Simulation summary

We ran PBE+U on orthorhombic Bi2Mn2O9Rh2 in No. 55 and found that its formation energy per atom is -1.41 eV per atom.

We ran PET-OMat-S (machine-learned potential) on InAg3O2 in R-3m (at 7.5 GPa) (remark: without LO-TO splitting) and found that its highest optical phonon frequency at Γ is 528 cm⁻¹.

When monoclinic HfO8Ti2V in No. 8 ((001) in-plane biaxial strain of -3%) is calculated with SevenNet-0+D3(BJ) (machine-learned potential), the average volume per atom is 12.2 Å³ per atom.

When monoclinic Ni5Pd3 in No. 6 is calculated with SevenNet-0 (machine-learned potential), the average volume per atom is 12.8 Å³ per atom.

We ran PBEsol on tetragonal Ca2O6RuTa in No. 123 (under 12 GPa) and found that its average volume per atom is 11.6 Å³ per atom.

We ran HSE06 on orthorhombic As2In3P in No. 25 ((001) in-plane biaxial strain of -1%) and found that its calculated minimum vertical band gap is 0.678 eV. When unstrained As2In3P (alloy, F-43m) is measured, the band gap is 0.7 eV (0 K, transmission edge and photoluminescence).

We ran PBE on monoclinic S5TeZn6 in No. 8 and found that its formation energy per atom is -0.71 eV per atom.

When trigonal Se in P3221 is calculated with PBE+D3(BJ), the unit-cell parameter a is 4.040 Å, the c-axis length is 5.135 Å, the density ρ is 5.419 g/cm^3, the nearest-neighbor distance averaged over all atoms is 2.445 Å, the minimum distance from Se to its nearest neighbors is 2.445 Å and the distance from Se to its farthest first-shell neighbor is 2.445 Å. As measured, it has a = 4.36 Å (γ, hexagonal) and a density of 4.79 g/cm³ (metallic, 298 K).

When monoclinic Ge2Pd2PtZr in No. 10 is calculated with r2SCAN, the density of states within about 0.4 eV of the Fermi energy is 0.556 states/eV per atom.

We ran SCAN on rhombohedral Sb in R-3m (+1% biaxial strain in the (0001) plane) and found that its calculated bandgap is 0.00 eV. Experiment gives unstrained Sb (amorphous) a band gap of 0.1 eV.

When trigonal N2PbTi in No. 156 is calculated with PBE+D3(BJ) (remark: doubtful: the cell is unstable against strain in DFT), the c11 is 181.5 GPa, the c12 is 87.69 GPa, the c13 is 10.63 GPa, the c33 is 49.04 GPa and the c44 is -13.87 GPa.

We ran Stillinger-Weber (force field) on a 2D sheet of MoSe4W (strained +4.5% along both in-plane axes) and found that its strain-induced change in total energy is 52.42 meV atom⁻¹ and its mean in-plane 2D stress (positive = tensile) is 5.400 N/m.